We ran SOGGA11-X on an In substitutional on Al in orthorhombic ordered Ga₀.₇₅Al₀.₂₅P (space group C222₁, orthorhombic) (1-in-8 replacement) and found that its theoretical widest band gap in the vicinity of the Fermi level is 4.049 eV and its theoretical energy separation between the highest filled and lowest empty states is 4.049 eV.
We ran HSE12 on a S substitutional on Se (site 4 of 4) in rhombohedral Cd₃Zn₅Se₄Te₄ (space group R3m, rhombohedral) (1-in-12 replacement) and found that its theoretical widest band gap in the vicinity of the Fermi level is 1.184 eV and its theoretical energy separation between the highest filled and lowest empty states is 1.184 eV.
We ran GGA-PBEsol on a B substitutional on Zn in orthorhombic ZnSiN₂ (space group Pna2₁, orthorhombic) (1-in-8 replacement) and found that its theoretical widest band gap in the vicinity of the Fermi level is 2.966 eV and its theoretical energy separation between the highest filled and lowest empty states is 0.000 eV.
We ran DD-r2SCANH on monoclinic Mg₂HgZn₃S₆ (space group Cm, monoclinic) and found that its theoretical widest band gap in the vicinity of the Fermi level is 3.360 eV and its theoretical energy separation between the highest filled and lowest empty states is 3.360 eV.
When neutral antisite P on the Ga sublattice (site 2 of 6) in trigonal Ga₃PAs₂ (space group P3m1, trigonal) (simulation box of 36 atoms) is calculated with HSE, the theoretical widest band gap in the vicinity of the Fermi level is 0.523 eV and the theoretical energy separation between the highest filled and lowest empty states is 0.523 eV.
When InGaSeTe (space group P3m1) is calculated with r²SCAN, the theoretical widest band gap in the vicinity of the Fermi level is 0.295 eV and the theoretical energy separation between the highest filled and lowest empty states is 0.295 eV.
When a vanadium substitutional on Hf (site 1 of 2) in trigonal Hf₂Ti₂S₅Se₃ (space group P3m1, trigonal) (1-in-8 replacement) is calculated with LC-ωPBE, the theoretical widest band gap in the vicinity of the Fermi level is 4.633 eV, the theoretical energy separation between the highest filled and lowest empty states is 4.633 eV, the net magnetic moment of the simulation cell (spin only) is 1 Bohr magnetons and the largest single-site spin moment (m_max) is 1.069 Bohr magnetons.
We ran HSE on Zr substituting for Sc in ScSH (space group P-6m2) (1 in 8) and found that its theoretical widest band gap in the vicinity of the Fermi level is 1.635 eV and its theoretical energy separation between the highest filled and lowest empty states is 0.000 eV.
We ran r²SCAN on monoclinic ordered In₀.₃₇₅Al₀.₆₂₅N (space group Cm, monoclinic) and found that its theoretical widest band gap in the vicinity of the Fermi level is 2.078 eV and its theoretical energy separation between the highest filled and lowest empty states is 2.078 eV.
When Zr substituting for Sc (site 3 of 4) in Sc5In3N8 (space group P2/m) (1 in 10) is calculated with HSE, the theoretical widest band gap in the vicinity of the Fermi level is 2.021 eV and the theoretical energy separation between the highest filled and lowest empty states is 0.000 eV.
When tetragonal BaMg₂Sb₂ (space group I4/mmm, tetragonal) is calculated with r2SCANh, the theoretical widest band gap in the vicinity of the Fermi level is 1.010 eV and the theoretical energy separation between the highest filled and lowest empty states is 1.010 eV.
When monoclinic Cs₂PuO₂Cl₄ (space group C2/m, monoclinic) is calculated with HSE (remark: doubtful), the theoretical widest band gap in the vicinity of the Fermi level is 2.965 eV.
We ran HSE on a Sn substitutional on Al in orthorhombic SrAl₂Te₄ (space group Cccm, orthorhombic) (1-in-8 replacement) and found that its theoretical widest band gap in the vicinity of the Fermi level is 0.927 eV and its theoretical energy separation between the highest filled and lowest empty states is 0.000 eV.
When tetragonal Pb₃O₄ (space group P4₂/mbc, tetragonal) is calculated with LDA, the theoretical widest band gap in the vicinity of the Fermi level is 1.150 eV and the theoretical energy separation between the highest filled and lowest empty states is 1.150 eV. As measured, Pb3O4 (P42/mbc) has a band gap of 2.25 eV (red lead).
When a neutral Au-on-Se antisite in AuGaSe2 (space group P42/m) (32-atom cell) is calculated with DD-r2SCANH, the theoretical widest band gap in the vicinity of the Fermi level is 1.687 eV, the net magnetic moment of the simulation cell (spin only) is 1 Bohr magnetons and the largest single-site spin moment (m_max) is 0.122 Bohr magnetons.
When orthorhombic Ag₂CdSiS₄ (space group Pmn2₁, orthorhombic) is calculated with PBE0, the theoretical widest band gap in the vicinity of the Fermi level is 2.892 eV and the theoretical energy separation between the highest filled and lowest empty states is 2.892 eV. Experimentally, it has a band gap of 2.56 eV (powder, diffuse reflectance).
We ran r2SCAN+D3(BJ)-ATM on a Cd substitutional on In (site 2 of 4) in monoclinic In₄AlPSb₄ (space group Cm, monoclinic) (1-in-12 replacement) and found that its theoretical widest band gap in the vicinity of the Fermi level is 0.547 eV and its theoretical energy separation between the highest filled and lowest empty states is 0.000 eV.
When S substituting for O in Cs3IrO4 (space group I4/mmm) (1 in 16) is calculated with HSE, the theoretical widest band gap in the vicinity of the Fermi level is 1.625 eV, the theoretical energy separation between the highest filled and lowest empty states is 1.625 eV, the net magnetic moment of the simulation cell (spin only) is 8 Bohr magnetons and the largest single-site spin moment (m_max) is 0.811 Bohr magnetons.
When a Cr substitutional on Ta in rhombohedral Ba₂BiTaO₆ (space group R3̄, rhombohedral) (1-in-4 replacement) is calculated with DD-RSH-CAM (remark: doubtful: the run may have ended in a false, metastable or unconverged electronic or spin state), the theoretical widest band gap in the vicinity of the Fermi level is 2.739 eV, the theoretical energy separation between the highest filled and lowest empty states is 0.000 eV, the net magnetic moment of the simulation cell (spin only) is 1 Bohr magnetons and the largest single-site spin moment (m_max) is 2.656 Bohr magnetons. When Ba2BiTaO6 (R-3) is measured, the band gap is 3.2 eV (film, 40 nm, optical absorption).
We ran GGA-PBEsol on CdSnGe2O7 (space group Imma) and found that its theoretical widest band gap in the vicinity of the Fermi level is 0.687 eV and its theoretical energy separation between the highest filled and lowest empty states is 0.687 eV.
We ran r2SCAN+D3(BJ) on a Pd substitutional on Pt in 1T-PtS₂ (16.7% Pd doping) and found that its theoretical widest band gap in the vicinity of the Fermi level is 0.557 eV and its theoretical energy separation between the highest filled and lowest empty states is 0.557 eV. Measurements on undoped PtS2 (P-3m1) find a band gap of 0.95 eV.
When InGa6As7 (space group Cm) is calculated with HSE, the theoretical widest band gap in the vicinity of the Fermi level is 0.898 eV and the theoretical energy separation between the highest filled and lowest empty states is 0.898 eV.
When Al substituting for Ga (site 3 of 3) in InGa7Sb8 (space group Fmm2) (14.3% Al) is calculated with HSE, the theoretical widest band gap in the vicinity of the Fermi level is 0.781 eV and the theoretical energy separation between the highest filled and lowest empty states is 0.781 eV.
We ran HSE on a Fe substitutional on Pt in monoclinic Rb₂PtTe₂ (space group C2/m, monoclinic) (1-in-7 replacement) (remark: doubtful: the run may have ended in a false, metastable or unconverged electronic or spin state) and found that its theoretical widest band gap in the vicinity of the Fermi level is 1.612 eV, its theoretical energy separation between the highest filled and lowest empty states is 1.612 eV, its net magnetic moment of the simulation cell (spin only) is 2 Bohr magnetons and its largest single-site spin moment (m_max) is 2.281 Bohr magnetons.